Simulation summary

Crystal & Symmetry & Theory & Remark & Calculated band gap [eV] & experiment \\
\hline
Mg10Sb2Te7 & C2 & r2SCAN+rVV10 & - & 2.3 & - \\
orthorhombic LuBiO₄ & Pbcm & HSE06+D3 & - & 2.4 & - \\
cubic Cu₃AsS₄ & P4̄3m & DFT-HSE06 & - & 0.0 & Cu3AsS4 (Pmn21): band gap = 1.24 eV \\
monoclinic Bi₃Ta₄SbO₁₆ & P2/c & DFT-HSE06 & - & 4.0 & - \\
orthorhombic HfTe₅ & Cmcm & DFT-HSE06 & - & 0.0 & band gap = 0.02 eV (single crystal, Arrhenius fit of resistance) \\
orthorhombic Sr₂PaN₃ & Fddd & DFT-HSE06 & - & 2.4 & - \\
monoclinic Ni(N₂)(NO₃)₂ & Pc & r2SCAN+U+rVV10 & - & 3.3 & - \\
triclinic Ti₈SbSi₁₅O₄₇F & P1 & r2SCANh & - & 3.4 & - \\
hexagonal ZrNiSn & P6̄2m & DFT-HSE06 & - & 0.0 & ZrNiSn (half-Heusler, F-43m): band gap = 0.66 eV (single crystal, ARPES) \\
rhombohedral Na₃ScF₆ & R3̄ & DFT-HSE06 & - & 9.1 & - \\
hexagonal Ta₇MoN₈ & P6̄m2 & DFT-PBEsol & - & 0.0 & - \\
orthorhombic RbInTeSe & Fmmm & r2SCAN+rVV10 & - & 1.8 & - \\
Rb2CaHgF6 & P-3m1 & DFT-HSE06 & - & 5.2 & - \\
monoclinic SrAl₂S₄ & C2/c & DFT-HSE06 & - & 4.3 & - \\
orthorhombic MgIn₂S₄ & Pnma & DFT-HSE06 & - & 2.7 & - \\
monoclinic CeBiHf₆Si₈O₃₂ & Cm & DFT-HSE06 & - & 1.0 & - \\
orthorhombic KAlOS & Cmce & r2SCAN+rVV10 & - & 3.8 & - \\
orthorhombic RbHoCdSe₃ & Cmcm & r2SCAN+rVV10 & 4f levels left out & 2.6 & - \\
tetragonal Bi₄PdO₅(SO₄)₂ & P4̄ & DFT-HSE06 & - & 2.2 & - \\
orthorhombic BiSc₂SbO₈ & Imm2 & r2SCAN+rVV10 & - & 0.8 & - \\
rhombohedral Mg₂Ga₃IrO₈ & R3̄m & DFT-r2SCAN & - & 2.2 & - \\
triclinic Lu₅Si₅O₁₇ & P1 & DFT-HSE06 & - & 4.3 & - \\
Mn2WSi & Fm-3m & DFT-HSE06 & - & 0.0 & - \\
cubic Ba₃BiI₃ & I4₁32 & r2SCAN+rVV10 & - & 1.4 & - \\